## antifluorite potassium oxide
PBEsol results
mean atomic volume: 21.3 Å3/atom
observed: volume 22.22 Å³/atom (diffraction)

## W2Nb2CN3 (space group P3m1, no. 156)
r2SCAN results
mean density of states in a window of roughly ±0.2 eV centred on EF: 0.255 states/eV per atom

## AuAgBr2Cl2 (space group P-1, no. 2), under biaxial strain of -4.5% in the (001) plane, other dimensions fixed
HSE03 results
calculated Eg (direct): 1.029 eV

## TiSiO4 (space group Pmc21)
GW (G0W0 from r²SCAN) results
calculated band gap: 4.83 eV